First-principles data

Calculations on CsCl-type TlCl with BLYP yield a lattice constant a of 4.018 Å. When it is measured, a = 3.842 Å (cubic, 298 K, asymmetric X-ray film method). Calculations on RhSn2 (space group I4/mcm, #140) with optB86b-vdW yield a lattice constant a of 6.446 Å and a unit-cell parameter c of 5.725 Å. As measured, RhSn2 (I4/mcm) has a = 6.4, c = 5.64 Å (C16, above 500 C form). Calculations on Li2PbGeS4 (space group I-42m, #121) with DFT (PBE) yield a lattice constant a of 6.541 Å and a unit-cell parameter c of 7.986 Å. In the lab, Li2PbGeS4 (I-42m) shows a = 6.522, c = 7.76 Å. Calculations on Tl2SnS3 (space group C2/m, #12) with HSE06+D3 yield a lattice constant a of 22.663 Å, a b-axis length of 3.816 Å, a unit-cell parameter c of 7.304 Å and a β of 95.33 °. Calculations on ReCl3 (space group R-3m, #166) with revPBE+D3 yield a lattice constant a of 10.255 Å and a unit-cell parameter c of 19.774 Å. Measurements on it find a = 10.27, c = 20.37 Å. With HSE06+D3, we obtain for 1T-PtS2 a lattice constant a of 3.531 Å and a unit-cell parameter c of 4.738 Å. When it is measured, a = 3.537 Å (CdI2 type). Calculations on marcasite-type RuSb2 with r2SCAN meta-GGA yield a lattice constant a of 5.979 Å, a b-axis length of 6.714 Å and a unit-cell parameter c of 3.214 Å. In the lab, it shows a = 5.951, b = 6.674, c = 3.179 Å (diffraction, on the paper's own axes). Calculations on sulvanite Cu3NbS4 (space group P-43m, #215) with revPBE yield a lattice constant a of 5.615 Å. Experiment gives Cu3NbS4 (P-43m) a = 5.501 Å (powder XRD). With r2SCAN meta-GGA, we obtain for α-LaC2 a lattice constant a of 3.954 Å and a unit-cell parameter c of 6.577 Å. Experimentally, it has a = 3.94, c = 6.572 Å (body-centred tetragonal). Calculations on Bi4GeTe7 (space group P-3m1, #164) with revTPSS yield a lattice constant a of 4.346 Å and a unit-cell parameter c of 24.517 Å. When it is measured, a = 4.352 Å (hexagonal). Calculations on La5Si3 (space group I4/mcm, #140) with r2SCAN+rVV10 yield a lattice constant a of 8.011 Å and a unit-cell parameter c of 13.914 Å. Experiment gives it a = 7.95, c = 14.04 Å (Cr5B3 type). Calculations on rock-salt HfC (space group Fm-3m, #225) with r2SCAN0 yield a lattice constant a of 4.639 Å. In the lab, HfC (Fm-3m) shows a = 4.648 Å (B1).